Compound & Symmetry & Case & Theory & Average volume per atom [A^3/atom] & measured \\
\hline
tetragonal Sc$_{5}$Sb$_{4}$S & #87 & - & r2SCAN meta-GGA & 24 & - \\
monoclinic Pd$_{3}$Fe$_{5}$Co$_{2}$ & #10 & - & r2SCAN meta-GGA & 13 & - \\
tetragonal Sc$_{5}$SiTe$_{4}$ & #87 & biaxially strained by +4.5% in the (001) plane & r2SCAN meta-GGA & 27 & - \\
rock-salt ZnO & Fm-3m & - & r2SCAN meta-GGA & 10 & ZnO (P63mc): volume = 11.90 Å³/atom (298 K, diffraction) \\
tetragonal ZnPbTe$_{2}$ & #123 & - & SOGGA & 28 & - \\
cubic perovskite FeBaO$_{3}$ & - & +2.4% strain applied along the [111] axis & optPBE-vdW & 13 & unstrained FeBaO3 (R3m): volume = 13.08 Å³/atom (293 K, diffraction) \\
tetragonal ordered Hf$_{0.8}$Zr$_{0.2}$Ir & #123 & - & PET-OMat-S (machine-learned potential) & 18 & - \\
monoclinic RhCs$_{3}$ClF$_{5}$ & #8 & - & PET-MAD-S 1.6 (machine-learned potential) & 27 & - \\